compound & space group & case & functional & remark & result & experiment \\
\hline
WFe$_2$Ni & I4/mmm & - & GGA-PBEsol & - & bulk modulus 263 GPa & - \\
KLu$_2$FeS$_6$ & R$\bar{3}$ & - & HSE06 hybrid DFT & - & calculated bandgap energy 0.0 eV & - \\
Pt$_5$Ag$_4$ & I4/mmm & - & optB88-vdW & - & density of electronic states g(E) within roughly 0.4 eV on either side of the Fermi level 0.761 states/eV per atom & - \\
Nb3Ge5As & C2 & - & rev-vdW-DF2 & - & ΔE$_f$ -0.3 eV/atom & - \\
Mg$_2$ScTaO$_6$ & R3 & -0.75% equibiaxial strain in (0001) & r2SCAN meta-GGA & - & energy relative to the unstrained structure 1.431 meV atom⁻¹; mean in-plane normal stress in the tension-positive convention -2.809 GPa & - \\
KLiO & P4/nmm & - & GGA-PBEsol & - & electron band mass 0.50 m₀ & - \\
Zr$_2$HfN & Immm & cell parameters taken from Zr$_2$TiN & HISS & - & density of electronic states g(E) within roughly 0.2 eV on either side of the Fermi level 0.309 states/eV per atom; avg. Fermi velocity v$_F$ 5.589 10⁵ m/s & - \\
HHgOF & Pnma & - & HSE06 hybrid DFT & - & ΔE$_f$ -1.0 eV/atom & - \\
Ir2NiAgAl4 & Cmmm & - & HSE06 hybrid DFT & - & Debye temperature (elastic) 388.8 K & - \\
Ta$_2$NbW$_3$ & P4/mmm & - & r2SCAN meta-GGA & - & density of electronic states g(E) within roughly 0.4 eV on either side of the Fermi level 0.730 states/eV per atom; maximum phonon frequency at Γ (simulation cell) 245.8 cm^-1 & - \\
Rb2KTlI4 & P2/m & - & GGA-PBEsol & without LO-TO splitting & highest phonon wavenumber at q = 0 (without LO–TO splitting) 108 cm^-1 & - \\
YZrPtPd & F$\bar{4}$3m & - & GGA-PBEsol & - & bulk modulus 136 GPa & - \\
Hf$_3$MoSi$_2$ & P2/m & - & MACE-MPA-0 (machine-learned potential) & - & atomic volume 17 Å³/atom & - \\
HfTaPdSi2 & Cm & - & BEEF-vdW & - & atomic volume 16 Å³/atom & - \\
PbTaNbO$_6$ & Cm & - & PBE0+SOC & - & calculated bandgap energy 4.5 eV & - \\
NbWTiO$_9$ & P3m1 & cell parameters taken from NbWIrO$_9$ & GGA-PBEsol & - & net magnetic moment μ 0.0 μB/atom & - \\
Ga$_3$PAsSb & Imm2 & - & GGA-PBEsol & without LO-TO splitting & highest phonon wavenumber at q = 0 (without LO–TO splitting) 332 cm^-1 & - \\
LaV$_2$Si$_2$C & P4/mmm & - & HSE06 hybrid DFT & - & atomic volume 15 Å³/atom & - \\
NaLi2AsBr6 & R-3 & - & PET-OMat-S (machine-learned potential) & - & ΔE$_f$ -1.2 eV/atom & - \\
orthorhombic silicon disulfide & - & -1.5% strain applied along the [010] axis & r2SCAN+D4 & - & atomic volume 24 Å³/atom & unstrained SiS2 (Ibam): volume 24.65 Å³/atom (diffraction) \\
Mg$_2$Co$_3$In & Cmmm & cell parameters taken from Mg$_2$Rh$_3$In & r2SCAN meta-GGA & doubtful: the run may have ended in a false, metastable or unconverged electronic or spin state & lowest optical phonon frequency at Γ (imaginary shown as negative) -597.1 cm^-1 & - \\
ZrPt$_2$Ag & P4/mmm & - & rev-vdW-DF2 & - & density of electronic states g(E) within roughly 0.2 eV on either side of the Fermi level 0.297 states/eV per atom; avg. Fermi velocity v$_F$ 6.564 10⁵ m/s & - \\
Na$_2$Hf$_2$O$_5$ & C2/m & +0.75% strain applied along the [100] axis & GGA-PBEsol & without LO-TO splitting & highest phonon wavenumber at q = 0 (without LO–TO splitting) 802 cm^-1 & - \\
Mg$_2$Cd$_3$STe$_4$ & R3m & - & AM05 & - & electron band mass 0.11 m₀ & - \\